Calculated properties

At the PBEsol level, MgTa2O6 (space group C2/m) shows a volume per atom of 12.3 Å³/atom. When MgTa2O6 (P42/mnm) is measured, the volume is 11.38 Å³/atom (diffraction).
According to r²SCAN, cubic ScKFr2I6 (space group Fm-3m) (same cell size and shape as Fr2KYI6) has an average electronic part of the relative permittivity of 3.198, a directionally averaged long-wavelength refractive index of 1.788 and a refractive index difference ne − no of 0.000.
According to PET-OMat-S (machine-learned potential), rhombohedral Al2NP (space group R3m) has a volume per atom of 15.2 Å³/atom.
According to BLYP, Na2H2I3Br (space group Fmm2) has an electron band mass of 0.28 m₀.
At the rVV10 level, trigonal SnZrHf2Se8 (space group P3m1) (+2.4% [11-20]/[0001] shear strain) (remark: without LO-TO splitting) shows an ω_max(Γ) of 245 cm-1.
According to HSE06, cubic Pt3PdTi4Ge4 (space group P-43m) has an a of 5.923 angstrom, a crystallographic density Dx of 9.382 g cm⁻³ and a nearest-neighbor distance averaged over all atoms of 2.559 angstrom.
According to PET-OMat-S (machine-learned potential), trigonal InNaSe2 (space group P-3m1) (biaxially strained by -3% in the (0001) plane, cell otherwise fixed) has an E_strained − E_unstrained of 15.74 meV per atom and a mean in-plane stress σ∥ (positive = tensile) of -3.659 GPa.
At the PBEsol level, half-Heusler CoTiSb (remark: without LO-TO splitting) shows an ω_max(Γ) of 265 cm-1. When it is measured, the highest zone-centre phonon is 264 cm⁻¹ (half-Heusler, 300 K, Raman spectroscopy).